First-principles data

Task: estimate the MS-B86bl result for body-centered cubic Ta ((111)-plane biaxial strain: -1.5%, cell clamped out of plane).
Answer: density of states N(E) averaged over approximately EF ± 0.2 eV 1.287 states/eV per atom, mean Fermi speed 6.286 10⁵ m/s, unscreened plasma energy averaged over polarisation directions 9.445 eV, unscreened plasma energy in the basal plane 9.443 eV, c-axis Drude plasma frequency 9.448 eV and product of resistivity and electron mean free path, averaged over directions 4.003 10⁻¹⁶ Ω m²
Experimentally, unstrained Ta (Im-3m) has a plasma energy of 6.2 eV and a plasma energy of 7.2 eV (295 K, Drude fit).

Task: estimate the HSE06 result for orthorhombic AuRb2CsF4 (space group Imm2, orthorhombic).
Answer: computed E_gap 2.7 eV

Q: What does r2SCAN+D3(BJ) give for In2Sb2SeSTe4 (space group P2/m) (remark: without LO-TO splitting)?
A: The top zone-centre optical mode is 192 cm^-1.

Task: estimate the LDA result for NaBiHf2O6 (space group R3).
Answer: volume 13 Å^3/atom

Task: estimate the PBEsol+DMFT result for trigonal Mn2SrSb2 (space group P-3m1, trigonal) ((0001) plane strained biaxially by -2%) (remark: not the ground state).
Answer: largest long-lived d-shell local moment in the paramagnetic state 3.576 μ_B and maximum instantaneous local moment of a d shell 3.714 μ_B

Q: What does HSEsol give for tetragonal Al3Co2Mg (space group P4/mmm, tetragonal)?
A: The computed E_gap is 0.0 eV.

Q: What does PBEsol give for cubic InRhRuHf (space group F-43m, cubic)?
A: The volume is 16 Å^3/atom.

Task: estimate the PET-MAD-S 1.6 (machine-learned potential) result for Pt6Al2B (space group Fm-3m).
Answer: minimum optical phonon frequency ω_min at the Γ point (imaginary modes negative) -30.80 cm^-1

Q: What does r2SCAN give for tetragonal In2CuAgTe4 (space group I-4, tetragonal) (at p = 4 GPa) (remark: without LO-TO splitting)?
A: The top zone-centre optical mode is 193 cm^-1.

Q: What does HISS give for tetragonal AgZr2Hf (space group P4/mmm, tetragonal)?
A: The computed E_gap is 0.0 eV.

Q: What does GW (G0W0 from r2SCAN) give for Co4P4SeS3 (space group R3)?
A: The computed smallest direct gap is 1.969 eV.

Q: What does PBEsol give for cubic Al2FeMn (space group Fm-3m, cubic) (remark: without LO-TO splitting)?
A: The top zone-centre optical mode is 353 cm^-1.

Q: What does PBEsol+D3(BJ) give for orthorhombic Al5P4As (space group Imm2, orthorhombic)?
A: The enthalpy of formation is -0.5 eV/atom.

Q: What does vdW-DF3-opt2 give for ZrTi2N (space group C2/m)?
A: The density of states N(E) averaged over approximately EF ± 0.4 eV is 0.627 states/eV per atom.

Task: estimate the r2SCAN result for monoclinic Ga2In2PSb3 (space group Cm, monoclinic).
Answer: minimum optical phonon frequency ω_min at the Γ point (imaginary modes negative) 40.55 cm^-1

Q: What does r2SCAN give for monoclinic Li2SrGeS2Se2 (space group C2, monoclinic) ((001) plane strained biaxially by -1%)?
A: The total (electronic + ionic) dielectric constant is 10.

Q: What does PET-OMat-S (machine-learned potential) give for cubic Sc4CaSrO8 (space group F-43m, cubic) ((110) plane strained biaxially by +0.75%)?
A: The volume is 14 Å^3/atom.

Q: What does r2SCAN+D3(BJ) give for monoclinic AuLaSe2 (space group C2/m, monoclinic) (remark: without LO-TO splitting)?
A: The top zone-centre optical mode is 235 cm^-1.

Q: What does r2SCAN give for orthorhombic NiIrSi2 (space group Pmm2, orthorhombic)?
A: The density of states N(E) averaged over approximately EF ± 0.2 eV is 0.272 states/eV per atom, the mean Fermi speed is 5.636 10⁵ m/s, the unscreened plasma energy averaged over polarisation directions is 4.790 eV and the product of resistivity and electron mean free path, averaged over directions is 14.80 10⁻¹⁶ Ω m².

Task: estimate the PET-OMat-S (machine-learned potential) result for cubic NbFePb2O6 (space group Fm-3m, cubic) (remark: not the ground state).
Answer: highest zone-center phonon frequency of the computed cell 857.5 cm^-1

Q: What does AM05 give for orthorhombic ZnAuHf4 (space group Cmmm, orthorhombic) (remark: doubtful: it includes the strain energy of another functional's geometry)?
A: The enthalpy of formation is -0.3 eV/atom.

Task: estimate the r2SCAN result for orthorhombic Sc3As2S (space group Immm, orthorhombic) ((100) plane strained biaxially by -2%).
Answer: volume 19 Å^3/atom

Q: What does PBEsol give for tetragonal Pb5S4Se (space group I4/mmm, tetragonal)?
A: The bulk modulus B is 58 GPa.

Task: estimate the HSE06+D3(BJ) result for trigonal SnZr2S5Se (space group P3m1, trigonal) (at p = 3 GPa).
Answer: computed smallest direct gap 1.821 eV